According to MGGAC, SiSb (R3m, No. 160) has a calculated bandgap energy of 0.70 eV.

According to r2SCAN+SOC, La₂LiAuIn₄ (Amm2, No. 38) has a calculated bandgap energy of 0.00 eV.

At the WC level, Pt3O4 (Pm-3n) (-1.5% uniaxial strain along [001]) shows a calculated bandgap energy of 0.00 eV.

According to r2SCANh, Zr2SnSSe5 (Cm) (+1.6% biaxial strain in the (001) plane) has a calculated bandgap energy of 0.53 eV.

At the r²SCAN level, In5Al3P4Sb4 (R3m) shows a calculated bandgap energy of 0.00 eV.

According to rVV10, C₈H₉NOTe (P-1, No. 2) (under an applied pressure of 1.5 GPa) has a calculated bandgap energy of 2.25 eV.

At the r2SCAN+rVV10 level, zirconium dioxide (ZrO₂) (Pnma, No. 62) shows a calculated bandgap energy of 4.85 eV. Experimentally, ZrO2 (phase not stated) has a band gap of 5.8 eV (gate oxide).

At the HSE06 level, strontium iron tungstate (Sr₂FeWO₆) (Fm-3m, No. 225) (antiferromagnetic order between adjacent (111) planes) (remark: doubtful: the run may have ended in a false, metastable or unconverged electronic or spin state) shows a calculated bandgap energy of 2.46 eV.

According to GGA-PBEsol, face-centered cubic rhodium metal (biaxially strained by -2% in the (110) plane) has a calculated bandgap energy of 0.00 eV. As measured, unstrained Rh (Fm-3m) has a band gap of 0 eV (a metal, no gap).

According to r²SCAN, CaSnS₂ (P4/mmm, No. 123) has a calculated bandgap energy of 0.00 eV.

At the PBEsol+D3(BJ) level, rhombohedral LaCuO₃ (uniaxial strain ∥ [0001]: -3%, transverse dimensions constant) shows a calculated bandgap energy of 0.00 eV.

According to r²SCAN, cobalt distannide (CoSn₂) (I4/mcm, No. 140) (-0.75% uniaxial deformation along [001]) has a calculated bandgap energy of 0.00 eV.

At the GGA-PBEsol level, Ni₂In (Cmcm, No. 63) (+1.5% uniaxial deformation along [100]) shows a calculated bandgap energy of 0.00 eV.

At the MS-PBEl level, Y3HfO (Pm-3m) shows a calculated bandgap energy of 0.00 eV.

At the HSEsol level, TiRu₅Al₄ (P4/mmm, No. 123) (under an applied pressure of 10 GPa) shows a calculated bandgap energy of 0.00 eV.

At the TASK level, BaGe₇P₁₂ (R-3, No. 148) (biaxially strained by +1% in the (0001) plane) shows a calculated bandgap energy of 1.58 eV. As measured, unstrained BaGe7P12 (R-3) has a band gap of 1.6 eV (powder, diffuse reflectance).

At the LAK level, cubic BaVO₃ (+1.5% uniaxial deformation along [111]) shows a calculated bandgap energy of 0.00 eV.

According to GGA-PBEsol, D019 Ti₃Sn (uniaxial strain ∥ [0001]: +1.5%, transverse dimensions constant) has a calculated bandgap energy of 0.00 eV.

According to HSE06, Y₂ZnIn (Imm2, No. 44) has a calculated bandgap energy of 0.00 eV.

At the B3LYP level, BeHgGe₂P₄ (Ama2, No. 40) shows a calculated bandgap energy of 1.01 eV.

According to GGA-PBEsol, K₂BaIrO₄ (I-4m2, No. 119) (biaxially strained by -2% in the (001) plane) has a calculated bandgap energy of 0.28 eV.

According to HSE06, Cs3RbPd2H4 (Amm2) has a calculated bandgap energy of 1.86 eV.

According to GGA-PBEsol, Al₇P₂As₃Sb₂ (Cm, No. 8) (using the Ga₇P₂As₃Sb₂ cell parameters) has a calculated bandgap energy of 0.54 eV.

According to HSE06, In3GaTe2S2 (F222) (at 4.5 GPa) has a calculated bandgap energy of 0.00 eV.